Calculations on a neutral Si monovacancy in ordered Ge₀.₁₂₅Si₀.₈₇₅C (space group P3m1) (Si-rich conditions) with r2SCAN yield an energy of formation of 7.58 eV. With r2SCAN, we obtain for Pd₃Ga₂Sn₄ (space group P3̄m1) a modulus of rigidity of 21 GPa and a Young's modulus E of 60 GPa. Calculations on Zn₂Al (space group P3̄m1) with PBEsol yield a magnetic moment of 0.00 μ_B/atom. With r2SCAN, we obtain for Sc₂NiSi₂ (space group C2/m) a mean E_vac for a set of vacancies of 2.05 eV. Calculations on Th₃Tl₅ (space group Cmcm) with r²SCAN+rVV10 yield a modulus of rigidity of 32 GPa and a Young's modulus E of 84 GPa. With HSE06, as a correction to r²SCAN, we obtain for magnesium aluminate spinel (100) (space group Fd3̄m) a HSE06 electron affinity of 0.26 eV and an IP (HSE06) of 7.47 eV. Calculations on CaBePF (space group P4/nmm) with HSE06 with spin-orbit coupling where it matters, averaged at 300 K, over all directions yield an average effective mass of holes with the HSE06 hybrid functional of 0.54 m₀. With r2SCAN, we obtain for CsCuHfS₃ (space group P2₁/m) a calculated smallest direct gap of 0.83 eV and a calculated band-gap energy (incl. SOC) of 0.78 eV. In experiments on CsCuHfS3 (Cmcm), the band gap is 1.7 eV (powder, diffuse reflectance).